crystal  symmetry  lab value  method  isotropic shear modulus [GPa]  isotropic Young's modulus [GPa]  isotropic Poisson's ratio  elastic constant C11 [GPa]  elastic constant C12 [GPa]  elastic constant C13 [GPa]
tetragonal tungsten silicide  -  shear modulus 204 GPa, Young's modulus 468 GPa, Poisson's ratio 0.15 (single crystal, ultrasonic pulse echo at room temperature), C11 442.8 GPa, C12 121.7 GPa, C13 81 GPa  DFT-PBE  190  442  0.164  420  116  93.4
Fe3P  I-4  -  PBE+D3  87.4  230  0.316  287  180  148
spessartine (Al2Mn3O12Si3)  -  shear modulus 93.35 GPa (garnet, single crystal, 298 K, Hill average of single-crystal constants, resonance), Poisson's ratio 0.274 (garnet, single crystal, 298 K, Hill average of single-crystal constants, resonance), C11 310 GPa (295 K, Brillouin scattering), C12 113.5 GPa (spessartite, garnet, single crystal, 298 K, 95 mol% spessartite)  r2SCAN+U  95.0  242  0.274  309  113  113
BaZnF4  Cmc21  -  HSEsol  27.9  73.2  0.312  147  46.6  71.4